| formula | symmetry | system | functional | remark | result | measured |
|---|---|---|---|---|---|---|
| monoclinic Be2 Mg1 Te3 | Cc, monoclinic | - | r2SCAN, harmonic | - | r2SCAN-calculated lowest optical vibrational frequency at Γ (minus sign for imaginary modes) 59 cm^-1; largest vibrational wavenumber at the Brillouin-zone centre (r2SCAN, LO shift omitted) 453 cm^-1; DFT (r2SCAN) frequency of the lowest-lying period-doubling lattice mode (imaginary taken as negative) 44 cm^-1; r2SCAN most negative phonon frequency (0 if no imaginary modes) 0 cm^-1; highest lattice vibrational frequency from the r2SCAN meta-GGA 482 cm^-1; centre of gravity of the r²SCAN vibrational density of states 230 cm^-1 | - |
| tetragonal Al2 Ge1 Te1 | I-42d, tetragonal | - | G0W0 from r2SCAN (with r2SCAN's spin-orbit coupling added) | - | computed G0W0+SOC direct band gap 1.74 eV; computed offset of the smallest direct gap above the band gap in G0W0 with SOC 0.00 eV | - |
| triclinic H1 O5 P1 V1 | P-1, triclinic | - | r2SCAN+U | - | ρ 3.20 g cm⁻³; decomposition energy (negative if stable) 11 meV per atom | - |
| tetragonal Be1 Cu2 Sn1 Te4 | I-42m, tetragonal | - | r2SCAN meta-GGA | - | ΔEf -0.2 eV atom⁻¹ | - |
| TlFe2Cl6 | C2/c | - | r2SCAN meta-GGA | - | average volume per atom 31 A^3/atom | - |
| hexagonal N2 Ti3 Zn1 | P63/mmc, hexagonal | (20-21)-oriented surface | r2SCAN meta-GGA | - | γ_surf 1.9 J/m2 | - |
| Gd3AlO6 | Cmc21 | - | Boltzmann equation in r2SCAN | - | coherence fraction κC/(κP + κC) at 300 K from r2SCAN BTE calculations 7.53 %; mean fractional phonon linewidth at T = 300 K from r²SCAN Boltzmann transport calculations 1.97 % | - |
| inverse perovskite Sr3SbN | - | - | r2SCAN+rVV10 | - | computed Eg 0.5 eV | optical gap 1.15 eV (at an unstated temperature, by diffuse reflectance, on a powder) |
| monoclinic Cl1 Dy1 O3 Sn1 | C2/m, monoclinic | - | HSE06 hybrid DFT | 4f levels left out | computed min. direct gap 5.00 eV | - |
| orthorhombic Hg2 S3 Zn1 | Cmc21, orthorhombic | - | AMSET (on r2SCAN's bands) | - | μn (photodiode) 475.6 cm²/Vs; mobility μp of holes in the photodiode material 15.3 cm²/Vs | - |
| Rb2S | Pnma | wavelength: 266, thickness: 1000, diameter: 30, bias: 2, gap: G0W0, bands: semilocal | AMSET (on r2SCAN's bands) | - | μn (photodiode) 25.8 cm²/Vs; mobility μp of holes in the photodiode material 1.0 cm²/Vs | - |
| hexagonal Ir1 La1 Sn1 | P-62m, hexagonal | (21-30)-oriented surface | r2SCAN meta-GGA | - | γ_surf 1.2 J/m2 | - |